Calculated properties

crystal & space group & system & theory & remark & result & experimental value \\
\hline
Ge$_{3}$Sn$_{3}$N$_{8}$ & R$\bar{3}$m, no. 166 & - & DFT (PBEsol) & - & C13 91.16 GPa; C33 428.6 GPa; C44 115.5 GPa; Hill-averaged Poisson ratio 0.230; empirically estimated Vickers hardness 19.62 GPa; speed of sound (longitudinal, polycrystalline) 7.261 km/s & - \\
cubic perovskite AgMgF$_{3}$ & - & - & LAK & - & calculated smallest valence-to-conduction band gap at the same k-point 3.305 eV & - \\
GaNbSe$_{4}$ & P2/m, no. 10 & ε$_{biax}$ = +1.6% in the (100) plane & LDA (VWN) & - & density of states N(E) averaged over approximately E$_{F}$ ± 0.2 eV 0.377 states/eV per atom & - \\
TaNbAsBi & Imm2 & - & PET-OMAD-S (machine-learned potential) & - & isotropic shear modulus μ (Hill approximation) 63.38 GPa; Young's modulus E in the Hill approximation 165.6 GPa; Hill-averaged Poisson ratio 0.307; speed of sound (longitudinal, polycrystalline) 4.401 km/s; polycrystalline transverse sound velocity 2.324 km/s; θ$_{D}$ from elastic constants 286.2 K & - \\
Zn$_{2}$Hg$_{3}$SeTe$_{4}$ & Imm2, no. 44 & - & Stillinger-Weber (force field) & - & lowest zone-center optical phonon frequency (negative if imaginary) 36.00 cm-1 & - \\
HfZrAlN$_{3}$ & P3m1, no. 156 & - & MACE-MPA-0 (machine-learned potential) & - & lowest zone-center optical phonon frequency (negative if imaginary) 99.25 cm-1 & - \\
Sr$_{2}$Ti$_{2}$Sb$_{2}$OF$_{2}$ & I4/mmm, no. 139 & ε$_{biax}$ = +1.5% in the (001) plane & rev-vdW-DF2+U & - & density of states N(E) averaged over approximately E$_{F}$ ± 0.2 eV 0.391 states/eV per atom & - \\
In$_{3}$AlO$_{6}$ & R3, no. 146 & - & DFT (PBE) & doubtful & hole effective mass (harmonic mean over directions) 2.643 m0 & - \\
MoReS$_{2}$Te$_{2}$ & Imm2, no. 44 & ε$_{biax}$ = -1.2% in the (001) plane & r2SCAN meta-GGA & - & density of states N(E) averaged over approximately E$_{F}$ ± 0.4 eV 0.380 states/eV per atom; energy difference ΔE with respect to the unstrained lattice 2.181 meV/atom; average in-plane normal stress (+ tensile, − compressive) -1.278 GPa & - \\
LiRu$_{6}$P$_{4}$ & P$\bar{6}$m2, no. 187 & - & SevenNet-0 (machine-learned potential) & doubtful: it relaxed to a cell whose proportions differ from the given one's by over 8% & C11 272.8 GPa; C12 193.6 GPa; C13 184.1 GPa; C33 257.3 GPa; C44 -6.92 GPa & - \\
SnGeSiS6 & Cc & - & RPBE & - & calculated energy gap 1.85 eV & - \\
rhombohedral GeSe & R3m, no. 160 & ε$_{biax}$ = +1% in the (0001) plane & DFT (PBEsol) & - & cell volume per atom 22.0 A^3/atom & unstrained GeSe (Pnma): volume = 22.57 Å³/atom (diffraction) \\
Cu$_{2}$CdSnO$_{4}$ & C2/m, no. 12 & ε$_{biax}$ = +2% in the (001) plane & DFT (PBEsol) & - & lattice parameter a 12.00 Å; lattice parameter b 3.324 Å; c-axis length 5.825 Å; crystal density 6.186 g/cm³; mean nearest-neighbor separation 1.929 Å; shortest O–neighbor distance in the first coordination shell 1.846 Å & - \\
YInN$_{2}$ & Cm, no. 8 & - & DFT (PBE) & doubtful: it includes the strain energy of another functional's geometry & formation enthalpy -0.70 eV atom⁻¹ & - \\
Pt3NiGeSi3 & Pm & - & MACE-MPA-0 (machine-learned potential) & - & lowest zone-center optical phonon frequency (negative if imaginary) 45.02 cm-1 & - \\
CuAu-I ordered InGaAs2 & P-4m2 & - & vdW-DF2 & - & cell volume per atom 29.4 A^3/atom & - \\
NbW$_{3}$S$_{4}$Se$_{4}$ & Pm, no. 6 & - & r²SCAN+D3(BJ) & - & formation enthalpy -0.87 eV atom⁻¹ & - \\
CaGaGeH & P3m1, no. 156 & ε$_{biax}$ = +1% in the (0001) plane & DFT (PBE) & doubtful & mean nearest-neighbor separation 2.113 Å & - \\
InGa$_{2}$Sb$_{3}$ & P3m1, no. 156 & - & DFT-LDA & - & cell volume per atom 29.6 A^3/atom & - \\
Sn$_{3}$SiO$_{8}$ & P2/m, no. 10 & - & DFT (PBEsol) & - & electron effective mass m* 0.22 m0 & - \\
WS2 & - & sheet, -1.5% biaxial strain in its plane & PET-OMAD-S (machine-learned potential) & without LO-TO splitting & highest-frequency Γ mode without LO–TO splitting 434 cm-1 & - \\
PbSi$_{3}$ & P$\bar{4}$m2, no. 115 & - & DFT (PBE) & - & density of states N(E) averaged over approximately E$_{F}$ ± 0.2 eV 0.041 states/eV per atom & - \\
Nb$_{4}$CN$_{3}$ & Cmmm, no. 65 & sheared by +3.38% between the [001] and [010] axes & DFT (PBE) & - & density of states N(E) averaged over approximately E$_{F}$ ± 0.2 eV 0.415 states/eV per atom; energy difference ΔE with respect to the unstrained lattice 4.859 meV/atom; shear stress τ 4.085 GPa & - \\
IrCoSi$_{4}$ & R$\bar{3}$m, no. 166 & - & MACE-MPA-0 (machine-learned potential) & - & lowest zone-center optical phonon frequency (negative if imaginary) 82.91 cm-1 & - \\